Simulation summary

Task: estimate the HSE12s result for orthorhombic CN (space group Pnnm) (under 4 GPa).
Answer: mean atomic volume 6 Å3/atom

When SnO2 (P42/mnm) is measured, the volume is 11.92 Å³/atom (diffraction).
Q: What does HSE06 give for alpha-PbO2-type SnO2 (space group Pbcn)?
A: The mean atomic volume is 12 Å3/atom.

Q: What does PBEsol give for orthorhombic Nb₄Al (space group Fmmm)?
A: The mean atomic volume is 17 Å3/atom.

Task: estimate the PBEsol result for rhombohedral Rb₄BeAsP (space group R3m).
Answer: mean atomic volume 36 Å3/atom

Task: estimate the r2SCAN result for monoclinic Cu₂AuIn₄ (space group C2/m).
Answer: mean atomic volume 21 Å3/atom

Task: estimate the r2SCAN result for rhombohedral MgCdZn₂O₄ (space group R3m) (biaxially strained by +1% in the (112̄0) plane).
Answer: mean atomic volume 13 Å3/atom

Q: What does HISS give for monoclinic Ta₆Te (space group C2/c)?
A: The mean atomic volume is 19 Å3/atom.

Task: estimate the PBEsol result for tetragonal ordered YGa₀.₅Al₀.₅ (space group P4/mmm).
Answer: mean atomic volume 22 Å3/atom

Q: What does r2SCAN give for trigonal TaMoSi₂C₄ (space group P3m1) (under 4 GPa)?
A: The mean atomic volume is 12 Å3/atom.

Task: estimate the PBEsol result for tetragonal ScAg₂O₄ (space group I4₁/a) (uniaxially strained by +0.75% along [001]).
Answer: mean atomic volume 11 Å3/atom

Task: estimate the r2SCAN result for Ca8Te3SeCl8 (space group C2/m).
Answer: mean atomic volume 28 Å3/atom

Q: What does PBEsol give for CsCl-type IrAl (uniaxially strained by +1% along [110])?
A: The mean atomic volume is 13 Å3/atom.

Task: estimate the HSE06 result for hexagonal MgNi₂Te₃ (space group P6₃22).
Answer: mean atomic volume 21 Å3/atom

Measurements on unstrained Mo6Co7 (R-3m) find a volume of 12.90 Å³/atom (diffraction).
Q: What does PBEsol give for rhombohedral Mo₆Co₇ (space group R3̄m) (uniaxially strained by +1.6% along [0001])?
A: The mean atomic volume is 12 Å3/atom.

Experiment gives Y (P63/mmc) at ambient pressure a volume of 33.18 Å³/atom (diffraction).
Task: estimate the HSE06 result for bcc Y (space group Im-3m) (at 2 GPa).
Answer: mean atomic volume 33 Å3/atom

Q: What does EAM (force field) give for Ti6W5Al (space group Immm) (-1.5% uniaxial strain along [100])?
A: The mean atomic volume is 17 Å3/atom.

Q: What does HSE06 give for trigonal TaNb₂MoCo₈ (space group P3m1) (under 5 GPa) (remark: doubtful)?
A: The mean atomic volume is 13 Å3/atom.

Task: estimate the r²SCAN+D3(BJ) result for C8H4N2Se2 (space group P21/c).
Answer: mean atomic volume 12 Å3/atom

Q: What does MACE-MPA-0 (machine-learned potential) give for orthorhombic Ta₄Ni (space group Fmmm)?
A: The mean atomic volume is 17 Å3/atom.

Task: estimate the r²SCAN+D3(BJ) result for orthorhombic C₆H₄BrN₃ (space group Fdd2).
Answer: mean atomic volume 12 Å3/atom

Task: estimate the r2SCAN result for tetragonal SnHgZn₂S₄ (space group I4̄2m) (biaxially strained by -1% in the (001) plane).
Answer: mean atomic volume 24 Å3/atom

Task: estimate the PBEsol result for In2Ga5P3As4 (space group R3m) (at 3 GPa).
Answer: mean atomic volume 22 Å3/atom

Task: estimate the PBEsol result for monoclinic K₄AuCuAsP (space group Cm) (under 2 GPa).
Answer: mean atomic volume 25 Å3/atom

Task: estimate the r2SCAN result for monoclinic Zr₂Ta₂NbCo (space group C2/m) (uniaxially strained by +1% along [001]).
Answer: mean atomic volume 19 Å3/atom

Measurements on unstrained SiO2 (P3121) find a volume of 12.58 Å³/atom (diffraction).
Task: estimate the PBEsol result for SiO2 (space group P6322) (-1.6% uniaxial strain along [11-20]).
Answer: mean atomic volume 16 Å3/atom

Q: What does SevenNet-l3i5 (machine-learned potential) give for BaBi2Sc2S7 (space group R32)?
A: The mean atomic volume is 37 Å3/atom.

Task: estimate the PET-OMAD-S (machine-learned potential) result for BaLa2MgS5 (space group I4/mcm) (+1% uniaxial strain along [110]).
Answer: mean atomic volume 24 Å3/atom

Q: What does N12 give for tetragonal Ni₂Al₃ (space group I4/mmm) (uniaxially strained by +1.2% along [100])?
A: The mean atomic volume is 12 Å3/atom.

Task: estimate the PBEsol result for filled skutterudite LaOs₄As₁₂ (under 6 GPa).
Answer: mean atomic volume 18 Å3/atom

Q: What does rev-vdW-DF2 give for orthorhombic TiWNi₂Al₄ (space group Pmm2)?
A: The mean atomic volume is 14 Å3/atom.

Experiment gives unstrained MnB (Pnma) a volume of 8.59 Å³/atom (300 K, diffraction).
Task: estimate the PBEsol result for CrB-type MnB (biaxially strained by +1.6% in the (010) plane).
Answer: mean atomic volume 8 Å3/atom

Task: estimate the r2SCAN result for rhombohedral HgInAsSe (space group R3m).
Answer: mean atomic volume 29 Å3/atom